According to vdW-DF3-opt2, Sr₂CdBr₆ in No. 166 has a volume of 33.3 Å³/atom.
In experiments on NaCrSi2O6 (C2/c), the ordered moment is 2.3 μB (for Cr). According to r²SCAN+rVV10, NaCrSi2O6 in C2/c (remark: the magnetic order is undecided) has a largest atomic moment of 2.39 μB, a magnetisation of 0.34 T and a lead of parallel spins over the best other order of 0.0 meV per magnetic atom.
At the r²SCAN+rVV10 level, Rb₂AsTe₃ in No. 2 shows a net magnetic moment of 0.00 μB/atom.
At the r²SCAN level, YGe3 in Cmmm shows a net magnetic moment of 0.00 μB/atom.
At the r²SCAN level, Ti₄O₅ in No. 87 shows a density of 5.00 g/cm³, an energy above competing phases of 55 meV/atom, a cohesive energy of 6.61 eV/atom and a states at Fermi level of 0.39 per eV per atom.
At the r²SCAN level, K₂MnBH₆ in No. 164 shows a density of 2.31 g/cm³, an energy above competing phases of 221 meV/atom and a cohesive energy of 2.64 eV/atom.
At the r²SCAN level, Ba₂TaMoO₆ in No. 225 shows a density of 7.80 g/cm³ and a cohesive energy of 6.46 eV/atom.
At the rev-vdW-DF2 level, POI₃ in No. 12 shows a formation energy of -0.50 eV/atom.